DFT results

Crystal; Symmetry; Case; Method; Remark; Result; lab value
Ag1 Al1 Cd2 S4; Pmn21, no. 31; -; r2SCAN+rVV10; -; bulk modulus 67 GPa; -
Ir1 Tc1; P-6m2, no. 187; -; r²SCAN; -; formation energy -0.23 eV per atom; -
ordered Zr0.4Ti0.6GeO3; Pmm2, no. 25; -; r²SCAN; -; formation energy -2.34 eV per atom; -
Pt1 Sr6; Pnma, no. 62; -; r²SCAN; -; "shear modulus 8 GPa; Young's modulus 21 GPa"; -
Br1 O3 Se1 Tb1; Pnma, no. 62; -; DD-RSH-CAM; 4f levels left out; calculated band gap by DD-RSH-CAM 7.03 eV; -
ScHf3Zr2; P-62m; (20-21) surface; r²SCAN; -; surface energy 1.99 J/m²; -
In2 S4 Te1; P42/mcm, no. 132; -; r²SCAN; -; bulk modulus 37 GPa; -
γ-Sr3WO6; -; -; HSE; -; magnetic moment 0.00 μB per atom; -
Cu2ZnSnSeS3; P1; -; a search for surface states (r2SCAN); "may differ on a face or cut of like energy; a learned potential puts a cut that couldn't be used 0.07 J/m² lower"; calculated part of the gap that surface states fill 0.45 eV; -
Cu1 In1 S4 Sn1; I-4, no. 82; -; r2SCAN+rVV10; -; calculated band gap 0.98 eV; Cu1 In1 S4 Sn1 (I-4): band gap = 1.4 eV (nanostructure, UV-vis absorption)
Ti5Nb3; Pmm2; -; r²SCAN; 48% if the elements aren't told apart; share of the equilibrium shape on its main form of face 18 %; -
Fe5 Ga3 Ge2; P4/mmm, no. 123; -; r²SCAN; -; formation energy 0.08 eV per atom; -
B1 Nb1 W1; Cmcm, no. 63; (151) facet; r²SCAN; -; surface energy 3.50 J/m²; -
Ga1 S3 Y1; Ama2, no. 40; -; HSE; -; calculated band gap 2.84 eV; -
Ga1 K3 Te3; P21/c, no. 14; -; r²SCAN; -; electronic permittivity by r2SCAN 4.57; -
Cu8 Fe1 Nb4 O32 Sr8 Y3; Imm2, no. 44; -; r2SCAN+U; -; bulk modulus 135 GPa; -
Li3 Ni4 O8 Sb1; P-1, no. 2; -; r2SCAN+U; -; "shear modulus 90 GPa; Young's modulus 224 GPa"; -
InGa3N4; Cm; -; DD-RSH-CAM with spin-orbit coupling; -; calculated band gap 2.44 eV; In0.25Ga0.75N (alloy, wurtzite, P63mc): band gap = 2.71 eV (film, spectroscopic ellipsometry)
Hf2TiN; Immm; interstitial Al; r²SCAN; -; "binding energy of one added Al atom -3.41 eV; voltage for one added Al atom -1.14 V; volume that one added Al atom takes up 18.8 Å³; change of the cell's net moment with one Al atom added 0.00 μB"; -
Cr1 K1 O2; P63/mmc, no. 194; -; r²SCAN; -; formation energy -2.15 eV per atom; -
Au3 Pd12 Sb1; P4/mmm, no. 123; -; r²SCAN; the magnetic order is undecided; "largest atomic moment 0.20 μB; magnetisation 0.05 T; size of the spin polarisation at Fermi level 14 %; lead of parallel spins over the best other order 0.0 meV per magnetic atom"; -
Li2PrGe2; I4/mmm; -; r²SCAN; -; formation energy -0.66 eV per atom; -
Ga1 P1 Sr1; P4/nmm, no. 129; -; r²SCAN; -; magnetic moment 0.00 μB per atom; -
O6 Pb1 Sr1 Ti2; Amm2, no. 38; -; r2SCAN+U; -; volume 12.4 Å³ per atom; -
Cu2CdSiTe2Se2; Fmm2; -; r2SCAN+rVV10; -; volume 24.8 Å³ per atom; -
YbMn2Sb2; P-3m1; (10-11) surface; r²SCAN; -; surface energy 0.52 J/m²; -
Ag4 Ba3 Cd4; Immm, no. 71; (411) facet; r²SCAN; -; work function 2.83 eV; -
Mo2Ni6P3; Pmmn; (101) surface, no spin; r²SCAN; -; work function 4.58 eV; -
Be4 Te5 Zn1; I-4, no. 82; neutral Vac_Te defect; r2SCAN+rVV10; -; change of the net moment by a vacancy 0.00 μB; -
Mg2 O8 P2 Sr1; P-3, no. 147; -; PBE0; -; "calculated least direct gap 7.44 eV; density 2.90 g/cm³; energy above competing phases 4 meV/atom"; -
TiTaSi; Fmmm; -; r²SCAN; -; "density 9.05 g/cm³; energy above competing phases -11 meV/atom; cohesive energy 6.43 eV/atom; states at Fermi level 0.59 per eV per atom"; -
rutile SnO2; P42/mnm; (110) surface; band alignment in G0W0 (on r2SCAN's bands); -; "ionisation energy by G0W0 at the most stable face 9.52 eV; electron affinity by G0W0 6.56 eV"; "SnO2 (P42/mnm): electron affinity = 4.3 eV; SnO2 (rutile, P42/mnm): ionisation energy = 8.5 eV"